{"compound": "monoclinic NaLiRu2Se6", "space_group": "C2, No. 5", "method": "LDA", "remark": "doubtful: it includes the strain energy of another functional's geometry", "heat of formation [eV atom⁻¹]": -0.4}
{"compound": "tetragonal InZrN2", "space_group": "P4/mmm, No. 123", "method": "GGA-PBEsol", "calculated E_g [eV]": 0.0}
{"compound": "TaNb2AsO10", "space_group": "Cm", "system": "at 8 GPa", "method": "PET-OMat-S+D3(BJ) (machine-learned potential)", "mean atomic volume [Å³/atom]": 12}
{"compound": "triclinic C18H10Cl2O2S2", "space_group": "P-1, No. 2", "method": "HSE06+D3", "mean atomic volume [Å³/atom]": 12, "experiment": "volume 11.20 Å³/atom (130 K, diffraction)"}